DFT results

EDIP (force field) gives silicon-XII (remark: doubtful: it relaxed to a cell whose proportions differ from the given one's by over 8%) a lowest zone-centre optic mode frequency (negative when imaginary) of -39.73 cm⁻¹. r2SCAN gives ReTiGe (space group P-62m, No. 189) (+1% uniaxial strain along [11-20]) a V/N of 15.1 Å3/atom. PBEsol gives SnRbCsF₆ (space group P3m1, No. 156) a calculated bandgap of 5.42 eV. PBEsol gives VLi₂Se₂ (space group Fmm2, No. 42) (-1% biaxial strain in the (001) plane) a N(E) within ~0.2 eV of EF of 0.532 states/eV per atom, a degree of spin polarisation around EF of 89.59 %, a max. atomic spin moment ms of 2.402 μB, a strain-induced change in total energy of 0.986 meV per atom and an average in-plane stress (tensile positive) of -0.696 GPa. rSCAN gives PbZn₃SSe₂Te (space group Pm, No. 6) (remark: doubtful: it includes the strain energy of another functional's geometry) an enthalpy of formation of -0.62 eV/atom. MACE-MPA-0 (machine-learned potential) predicts that Pb2SnTiO6 (space group P4mm) has a lowest zone-centre optic mode frequency (negative when imaginary) of 24.95 cm⁻¹. PBE predicts that wurtzite AlN (space group P63mc) (+2% uniaxial strain along [11-20]) has a V/N of 10.7 Å3/atom. As measured, unstrained AlN (P63mc) has a volume of 10.43 Å³/atom (diffraction). PBE+D3 gives Ga4SeS3 (space group P3m1) an effective mass of electrons of 0.18 m0. PBE gives Mn₂La₂O₃Se₂ (space group I4/mmm, No. 139) (spins alternating (101) planes) a ρ of 6.074 g/cm3 and a mean NN distance of 2.366 Å. PBEsol predicts that Cd₇S₅Se₂ (space group R3m, No. 160) (+2% uniaxial strain along [1-100]) has a ⟨ε⊥⟩ of -0.721 %. LDA gives wurtzite AlAs (space group P63mc) (+1.5% biaxial strain in the (0001) plane) a total (electronic + ionic) dielectric constant of 11.7. As measured, unstrained AlAs (zincblende, F-43m) has a static permittivity of 10.1 (300 K). PBE gives AlGa₃Eu (space group I4mm, No. 107) (+2.4% uniaxial strain along [001]) a max. atomic spin moment ms of 6.564 μB, a strain-induced change in total energy of 2.864 meV per atom and a uniaxial stress (tension positive) of 1.910 GPa. PBE predicts that alpha-quartz-type carbon dioxide (at 5 GPa) has a calculated bandgap of 6.22 eV. PBE predicts that hcp gold has a bulk modulus of 137 GPa. Experimentally, Au (Fm-3m) has a bulk modulus of 171 GPa (isothermal). r2SCAN predicts that Sn₂Si₃Ge₅ (space group I-4m2, No. 119) has a calculated bandgap of 0.34 eV. MACE-MPA-0 (machine-learned potential) gives YLaCO (space group R3m, No. 160) an enthalpy of formation of -1.69 eV/atom.